monoclinic PbGe3Te4 in Pm by SCAN0 (remark: doubtful: the cells may differ in a second way, such as a distortion that only some of them made, so their differences needn't come from the stated change) -> onset of strong absorption (10 per μm) 1.934 eV, reflectance at 589 nm 53.14 %, refractive index at 589 nm 6.022, extinction coefficient at 589 nm 1.448, refractive index at 193 nm 1.159, extinction coefficient at 193 nm 2.346
wurtzite InP in P63mc, ε_biax = -1.6% in the (10-10) plane by PET-OMat-S (machine-learned potential) -> energy relative to the unstrained cell 4.849 meV/atom, mean in-plane stress, positive in tension -1.880 GPa
triclinic CsSe3 in P-1, +1.6% strain applied along the [001] axis by GGA-PBEsol -> mean electron effective mass 0.84 m_e
cubic Hg4P6N12O in I-43m by r²SCAN -> density 6.535 g/cm³, mean distance to the nearest neighbour 1.755 Å, lattice constant a 8.415 Å, mean distance from the Hg site to its 4 nearest neighbours 2.283 Å
triclinic C7H7ClO4 in P-1, ε_biax = +3% in the (010) plane by HSE06+D3 -> calculated smallest direct gap 3.959 eV
orthorhombic Ba3CdO4 in Cmmm, cell parameters taken from Ba3SrO4 by HSE (remark: doubtful) -> hole mass (harmonic mean over directions) 0.948 m_e
4BS (Pb5SO8), ε_biax = -2% in the (001) plane by GGA-PBEsol -> lowest optical phonon at the zone centre (negative if imaginary) 24.41 cm⁻¹
rhombohedral Sr3V2O8 in R-3m, ε_biax = +3% in the (0001) plane by HSE (remark: doubtful) -> hole mass (harmonic mean over directions) 2.425 m_e
cubic NaMoGa2F6 in Fm-3m by r²SCAN -> formation energy -2.3 eV/atom
rhombohedral Rh3PtAl4 in R-3m by r²SCAN -> calculated band gap 0.0 eV
rhombohedral NaLiGeTeO6 in R3 by r²SCAN -> mean electron effective mass 0.50 m_e
antiperovskite Ca3SnO in Pm-3m, -1.5% uniaxial strain along [111] by GGA-PBEsol -> energy relative to the unstrained cell 2.042 meV/atom, uniaxial stress, positive in tension -1.933 GPa
monoclinic CePd2Al3In5 in Cm by r²SCAN -> net magnetic moment 0.1 μB/atom
In5GaAl2N4P4 in Pm by PET-MAD-S 1.6 (machine-learned potential) -> formation energy -0.3 eV/atom
tetragonal Ag4CoAl5 in P4/mmm by MACE-MPA-0 (machine-learned potential) -> shear modulus (Hill average) 23.91 GPa, Young's modulus (Hill average) 66.06 GPa, elastic constant C11 139.9 GPa, elastic constant C12 68.46 GPa, elastic constant C13 77.72 GPa, elastic constant C33 111.7 GPa
LaTeO in Cmce, +1.5% biaxial strain in the (001) plane, other dimensions held by r²SCAN -> mean distance to the nearest neighbour 2.565 Å, shortest distance from O to its first shell of neighbours 2.446 Å, longest distance from O to its first shell of neighbours 2.547 Å
trigonal KAg2TlSe2 in P-3m1 by r²SCAN -> hole mass (harmonic mean over directions) 0.527 m_e, shear modulus (Hill average) 16.60 GPa, Young's modulus (Hill average) 42.95 GPa, elastic constant C11 79.71 GPa, elastic constant C12 42.19 GPa
Ga4As3N in Pm-3m by PET-OMat-S (machine-learned potential) -> volume 17 Å³/atom
La4AgS7 in C2/m by BEEF-vdW (remark: doubtful: it includes the strain energy of another functional's geometry) -> formation energy -1.9 eV/atom
monoclinic NiPS3 in C2/m by LDA -> largest spin moment on one atom 0.982 μB; vs lab value: ordered moment = 1.05 μB (monoclinic layered honeycomb, for Ni, quoted from earlier experiment)
tetragonal Mg2ScHg in I4/mmm by r²SCAN -> formation energy -0.3 eV/atom
monoclinic NaTiPO5 in C2/c by r²SCAN (remark: doubtful) -> hole mass (harmonic mean over directions) 1.919 m_e
LaF3 in P63/mmc by BEEF-vdW -> volume 14 Å³/atom; vs lab value: volume = 13.70 Å³/atom (diffraction)
rhombohedral GeHfO3 in R3m by LDA (remark: without LO-TO splitting) -> highest zone-center phonon frequency 679 cm-1